crystal & space group & case & theory & remark & result & experimental value \\
\hline
GaN (gallium nitride) & P4_2/mnm & at 4 gigapascals & GW (G0W0@HSE06) & - & calculated E_g 3.73 eV & GaN (phase not stated) at ambient pressure: band gap 3.5 eV (direct, at low temperature) \\
Cu2CdSnS2TeSe & P1 & - & r2SCANh & - & calculated E_g 0.69 eV & - \\
AgInSTe & Cc & - & DFT (PBEsol) & - & Θ_D (elastic) 181.2 K & - \\
LiCa4B3N6 & Im-3m & - & HSE06 hybrid DFT & - & cell volume per atom 12.7 Å³/atom & volume 12.86 Å³/atom (diffraction) \\
N2O (nitrous oxide) & Pnma & at 1 gigapascals & PET-OMAD-S+D3(BJ) (machine-learned potential) & - & lowest zone-centre optic mode frequency (negative when imaginary) 39.15 cm-1 & - \\
Ga2AlN3 & I-4m2 & [110] axis strained uniaxially by -1.6% & DFT (PBEsol) & - & cell volume per atom 11.0 Å³/atom & - \\
TaNb3Ru2 & Amm2 & - & DFT (PBEsol) & - & calculated E_g 0.00 eV & - \\
ordered CaCdSi0.25Ge0.75 & I4mm & - & r2SCAN+SOC & doubtful & DOS near E_F (about ±0.4 eV) 0.178 states/eV per atom & - \\
CaRh2Zn2B & P4/mmm & - & HISS & - & lowest zone-centre optic mode frequency (negative when imaginary) 118.8 cm-1 & - \\
BaGa2Se4 & I4/m & - & MACE-MPA-0 (machine-learned potential) & without LO-TO splitting & highest-frequency Γ mode without LO–TO splitting 270 cm-1 & - \\
Nb6MoZn & I4/mmm & - & r2SCAN meta-GGA & - & DOS near E_F (about ±0.2 eV) 1.054 states/eV per atom & - \\
Si3Sn & I4/mmm & - & HSE06 hybrid DFT & - & DOS near E_F (about ±0.2 eV) 0.434 states/eV per atom; average v_F 14.67 10⁵ m/s & - \\
BaSr2Al2MoO9 & P-3m1 & - & r2SCAN+D3(BJ)-ATM & - & static dielectric constant ε_0 27.5 & - \\
LaRu2BGe2 & P4/mmm & - & PET-OMAD-S (machine-learned potential) & - & Hill-averaged shear modulus G_H 71.20 GPa; E_VRH 183.5 GPa; C11 316.7 GPa; C12 101.9 GPa; C13 67.26 GPa; C33 223.4 GPa & - \\
ScRbO2 & P63/mmc & - & r2SCAN meta-GGA & - & crystallographic density D_x 4.095 g/cm3; avg. NN distance r_NN 2.247 Å; lattice parameter a 3.267 Å; cell length c 14.25 Å; avg. NN distance at the Rb site (2 neighbors) 2.516 Å & a = 3.251, c = 12.786 Å (diffraction) \\
ordered La3N2Te0.5S0.5 & C2/m & - & HSE06 hybrid DFT & - & calculated E_g 0.00 eV & - \\
InGa3AlAs2Sb3 & Cm & at 6 GPa & r2SCAN meta-GGA & - & lowest zone-centre optic mode frequency (negative when imaginary) 34.29 cm-1 & - \\
Sc3Pd2Zn3Si & P-62m & - & DFT (PBEsol) & - & ΔE_f -0.66 eV per atom & - \\
SrB2ZrS3O3 & P1 & - & r2SCAN meta-GGA & - & cell volume per atom 16.7 Å³/atom & - \\
AuCuZn2 & Pmmn & - & DFT (PBEsol) & - & DOS near E_F (about ±0.4 eV) 0.284 states/eV per atom & - \\
ordered GeS0.5Te0.5 & I-42d & - & r2SCAN+SOC & - & DOS near E_F (about ±0.2 eV) 0.367 states/eV per atom & - \\
BAl3Sb4 & P-4m2 & - & SCAN & - & cell volume per atom 26.4 Å³/atom & - \\
CuRh3 & I4/mmm & - & HISS & - & C13 189.0 GPa; C33 378.0 GPa; C44 152.3 GPa; Poisson's ratio (Voigt–Reuss–Hill average) 0.298; longitudinal acoustic velocity (polycrystalline average) 5.896 km/s; transverse elastic wave velocity in the polycrystal 3.163 km/s & - \\
WRuIr2 & Cmcm & - & r2SCAN meta-GGA & without LO-TO splitting & highest-frequency Γ mode without LO–TO splitting 241 cm-1 & - \\